When CdMgSTe [R3m] is calculated with PBE, the cell length a is 4.349 Å, the c-axis length is 21.57 Å, the density is 4.179 g/cm³, the average distance from each atom to its closest neighbor is 2.627 Å, the d_min(S–first shell) is 2.572 Å and the longest S bond length in the first coordination shell is 2.578 Å.
We ran WC on nickel [I4/mmm] and found that its electronic density of states near the Fermi level (within about 0.2 eV) is 1.327 states/eV per atom, its average Fermi velocity is 3.373 10⁵ m/s, its near-EF spin polarization is -61.31 % and its maximum spin magnetic moment on a single atom is 0.607 μB. In experiments on Ni (Fm-3m), the ordered moment is 0.6 μB (for Ni, reduced to saturation at 0 K).
When Mn4ZnO8 [C2/m] is calculated with revPBE, the maximum spin magnetic moment on a single atom is 3.941 μB.
We ran r2SCAN+rVV10 on TiSnS3Se [P3m1] and found that its shear modulus (VRH average) is 24.07 GPa, its Young's modulus E in the Hill approximation is 59.41 GPa, its C11 is 138.1 GPa, its C12 is 33.78 GPa and its C13 is 11.05 GPa.
When SiC [P3m1] is calculated with rev-vdW-DF2, the ΔEf is 0.47 eV/atom. When SiC (cubic, beta, F-43m) is measured, the formation enthalpy is -65.3 kJ/mol, or -0.338 eV/atom (298.15 K).
We ran LDA on selenium [P3121] (uniaxial strain ε = -2% along [11-20]) and found that its V/N is 22.7 A^3/atom. In experiments on unstrained Se (P3121), the volume is 26.10 Å³/atom (diffraction).
We ran PBE on ordered Ga0.5Al0.5Bi [P-4m2] (at the lattice parameters of GaAlSb2) (remark: without LO-TO splitting) and found that its top zone-centre optical mode is 308 cm-1.
We ran LDA on a nanosheet of boron nitride and found that its ionization energy is 6.09 eV.
We ran PBE on YAg4In [F-43m] (remark: doubtful) and found that its electronic density of states near the Fermi level (within about 0.2 eV) is 0.073 states/eV per atom.
We ran PBE on ScBN2 [P3m1] and found that its hole effective mass (harmonic mean over directions) is 1.118 m0.
When cubic barium stannate (-1.5% [001] uniaxial strain, lateral dimensions fixed) is calculated with PBE, the calculated band gap is 0.53 eV. In experiments on unstrained BaSnO3 (perovskite, Pm-3m), the band gap is 3.1 eV.
We ran PBEsol on LaCu2 [P6/mmm] and found that its ΔEf is -0.17 eV/atom.
We ran PBEsol on LaYAl2O6 [R32] (-0.8% (0001) biaxial strain) and found that its cell length a is 5.272 Å, its c-axis length is 12.92 Å, its density is 6.052 g/cm³, its average distance from each atom to its closest neighbor is 1.976 Å, its d_min(Y–first shell) is 2.266 Å and its longest Y bond length in the first coordination shell is 2.266 Å.
We ran PET-OMAD-S (machine-learned potential) on silver zinc tin sulfide [I-42m] and found that its V/N is 22.3 A^3/atom.
We ran PBEsol on chalcopyrite CuBS2 (-2.4% (001) biaxial strain) and found that its cell length a is 4.827 Å, its c-axis length is 9.241 Å, its density is 4.271 g/cm³, its average distance from each atom to its closest neighbor is 2.000 Å, its d_min(S–first shell) is 1.929 Å and its longest S bond length in the first coordination shell is 1.929 Å. Measurements on unstrained CuBS2 (I-42d) find a = 5.044, c = 8.947 Å (powder X-ray diffraction).
We ran HSE06@PBE on potassium metasilicate [Cmc21] and found that its calculated band gap is 5.58 eV.
When a nanosheet of indium monotelluride (at the lattice parameters of InSe) is calculated with HSE06@PBE, the calculated band gap is 1.74 eV.
We ran PBE+D3 on SnSi3O8 [Immm] and found that its hole effective mass (harmonic mean over directions) is 1.403 m0.
We ran PBE on HfGe2NbO8 [C222] (uniaxial strain ε = -2.4% along [010]) and found that its V/N is 12.7 A^3/atom.
When CoPtSi4 [R-3m] is calculated with PET-OMat-S (machine-learned potential), the shear modulus (VRH average) is 41.80 GPa, the Young's modulus E in the Hill approximation is 114.9 GPa, the C11 is 218.3 GPa, the C12 is 113.9 GPa, the C13 is 119.2 GPa and the C33 is 226.9 GPa.
We ran PW91 on ordered ScIn0.5Ga0.5O3 [R3] (+1.5% equibiaxial strain in (0001), other strain components zero) (remark: doubtful) and found that its hole effective mass (harmonic mean over directions) is 2.747 m0.
When high quartz (silica) (+4.5% (0001) biaxial strain) is calculated with GW (G₀W₀@PBE), the calculated band gap is 8.33 eV. Experimentally, unstrained SiO2 (quartz, P3121) has a band gap of 9.0 eV (approximate).
When Ba2ZrTiO6 [P4/mmm] (-3% biaxial strain in the (110) plane) is calculated with PBE, the εzz (z normal to the (110) plane) is 2.099 %.
We ran RPBE+U on Na2Mn3NbO8 [R-3m] (remark: not the ground state) and found that its magnetic moment per atom is 0.86 μB/atom.